DFT results

Compound, Space group, Method, Result, experimental value
Sb2Te2ClI, "P3m1, trigonal", PET-OMAD-S+D3(BJ) (machine-learned potential), C44 17.89 GPa; ν (Hill average) 0.304, -
WTaCN, "P3m1, trigonal", PET-OMAD-S (machine-learned potential), C44 230.7 GPa; ν (Hill average) 0.248; aggregate compressional wave velocity V_P 6.337 km/s; v_t (polycrystal) 3.669 km/s; elastic Debye temperature θ_D 552.3 K, -
Al4As3P, P-43m, PBE+D3(BJ), C44 56.44 GPa; ν (Hill average) 0.261; estimated Vickers hardness (empirical correlation) 6.530 GPa; aggregate compressional wave velocity V_P 6.269 km/s; v_t (polycrystal) 3.567 km/s; elastic Debye temperature θ_D 420.0 K, -
Nb3Ta3C2As4, "P-3m1, trigonal", MACE-MPA-0 (machine-learned potential), C44 50.62 GPa; ν (Hill average) 0.374; aggregate compressional wave velocity V_P 4.847 km/s; v_t (polycrystal) 2.171 km/s; elastic Debye temperature θ_D 292.4 K, -
zhangpeishanite (BaFCl), -, PET-OMat-S (machine-learned potential), C44 17.34 GPa; ν (Hill average) 0.306; aggregate compressional wave velocity V_P 3.843 km/s; v_t (polycrystal) 2.033 km/s; elastic Debye temperature θ_D 233.5 K, C44 20.4 GPa (sound velocities)
Nb2TaZrN4, "P3m1, trigonal", PET-MAD-S 1.6 (machine-learned potential), C44 175.7 GPa; ν (Hill average) 0.188; aggregate compressional wave velocity V_P 7.288 km/s; v_t (polycrystal) 4.518 km/s; elastic Debye temperature θ_D 662.1 K, -
Pb4SnSe5, I4/mmm, DFT-PBEsol, C44 17.17 GPa; ν (Hill average) 0.259; aggregate compressional wave velocity V_P 3.421 km/s; v_t (polycrystal) 1.950 km/s; elastic Debye temperature θ_D 210.5 K, -
MoWO6, "P4/mmm, tetragonal", CHGNet 0.3.0 (machine-learned potential), C44 48.77 GPa; ν (Hill average) 0.296; aggregate compressional wave velocity V_P 7.707 km/s; v_t (polycrystal) 4.146 km/s; elastic Debye temperature θ_D 567.6 K, -
CuAu-ordered AlGaN2, -, PET-MAD-S 1.6 (machine-learned potential), C44 174.2 GPa; ν (Hill average) 0.246; estimated Vickers hardness (empirical correlation) 18.34 GPa; aggregate compressional wave velocity V_P 8.710 km/s; v_t (polycrystal) 5.057 km/s; elastic Debye temperature θ_D 753.4 K, -
wurtzite CdS, -, PET-OMAD-S (machine-learned potential), C44 14.49 GPa; ν (Hill average) 0.374; aggregate compressional wave velocity V_P 4.121 km/s; v_t (polycrystal) 1.851 km/s; elastic Debye temperature θ_D 213.3 K, "C44 15.04 GPa (wurtzite), Poisson's ratio 0.38 (hexagonal, 293 K, polycrystal average from single-crystal data), longitudinal speed of sound 4.5 km/s (single crystal, 300 K, piezoelectrically active mode), transverse speed of sound 1.84 km/s (wurtzite), Debye temperature 215 K (wurtzite, calorimetric, low-temperature limit)"
InGaCu2O4, "P-3m1, trigonal", MACE-MPA-0 (machine-learned potential), C44 27.30 GPa, -
TiMoC, P3m1, MACE-MPA-0 (machine-learned potential), C44 39.99 GPa; ν (Hill average) 0.365; aggregate compressional wave velocity V_P 7.319 km/s; v_t (polycrystal) 3.372 km/s; elastic Debye temperature θ_D 489.7 K, -
ZnMgSe2, "P4/mmm, tetragonal", DFT-PBE, C44 37.44 GPa; ν (Hill average) 0.264; aggregate compressional wave velocity V_P 4.707 km/s; v_t (polycrystal) 2.667 km/s; elastic Debye temperature θ_D 324.4 K, -
Ru4GeSi3, R3, PET-OMat-S (machine-learned potential), C44 74.49 GPa; ν (Hill average) 0.306; aggregate compressional wave velocity V_P 5.897 km/s; v_t (polycrystal) 3.117 km/s; elastic Debye temperature θ_D 434.4 K, -
HfMoVC2, R3m, PET-OMat-S (machine-learned potential), C44 96.57 GPa; ν (Hill average) 0.275; aggregate compressional wave velocity V_P 6.258 km/s; v_t (polycrystal) 3.484 km/s; elastic Debye temperature θ_D 503.0 K, -
Cr3Fe3Bi2, P-6m2, MACE-MPA-0 (machine-learned potential), C44 32.07 GPa, -